crystal & space group & theory & result & experimental value \\
\hline
cubic LiMgAgIn & F-43m & r²SCAN, for the best-conducting or the mean polarisation & first plasmon energy E_p (best-conducting or mean polarisation) 1.72 eV & - \\
Li6BaPd2 & P6/mmm & the learned potential PET-MAD, at its own relaxed structure and not DFT's & volume V after geometry optimisation with a machine-learned force field 19.20 Å3/atom; E_f (MLIP energies, MLIP-relaxed geometries) -0.195 eV per atom; ML-potential decomposition energy (negative if stable, all structures relaxed with the same potential) 73 meV atom⁻¹ & - \\
tetragonal BaHoNi2O5 & P4/mmm & DFT (r2SCAN) & volume 12.1 Å3/atom & - \\
hexagonal NbC & P63/mmc & DFT (r2SCAN) & volume 11.2 Å3/atom & NbC (Fm-3m): volume 11.16 Å³/atom (diffraction) \\
rhombohedral LaGaO3 & - & DFT (r2SCAN) & DOS effective mass of electrons m_de 0.49 m0; smallest principal value of the conduction-band effective mass tensor 0.38 m0; largest principal value of the conduction-band effective mass tensor 0.57 m0; CB to CB+1 separation ΔE at the CBM k-point 0.48 eV; DOS effective mass m_d* for holes 7.75 m0; hole effective mass in the lightest direction 0.94 m0 & - \\
tetragonal LiTcGa2 & I4/mmm & DFT (PBEsol) & resistivity of a square wire of width 8 nm at 300 K 43.8 μΩ cm & - \\
monoclinic Li2GeSiO4 & Cm & DFT (r2SCAN) & net magnetization 0.00 μB/atom & - \\
hexagonal KNi3Sn5 & P6/mmm & DFT (PBE) & formation energy from the elements -0.21 eV per atom & - \\
rhombohedral Th5Si4Te3 & R3m & DFT (r2SCAN) & net transport spin polarization along the majority-spin direction 0.0 %; ħω_p (minimum over directions) 0.92 eV; maximum plasma frequency over all directions 4.77 eV; ρ_0λ 21.5 10⁻¹⁶ Ω m²; resistivity times electron mean free path along the axis where the product is smallest 14.7 10⁻¹⁶ Ω m²; ρ × λ (worst-case axis) 279.2 10⁻¹⁶ Ω m² & - \\
monoclinic ZrSnS4 & P2/m & r²SCAN+rVV10 & crystallographic density D_x 4.05 g cm⁻³; E_hull (compound itself excluded from the hull) 66 meV atom⁻¹; atomization energy per atom 4.72 eV per atom & - \\
monoclinic Na2Nb4O11 & Cm & DFT (r2SCAN) & net magnetization 0.00 μB/atom & - \\
rhombohedral Pb2ZnWO6 & R3 & hybrid DFT (HSE06) & theoretical band-gap energy 3.57 eV & - \\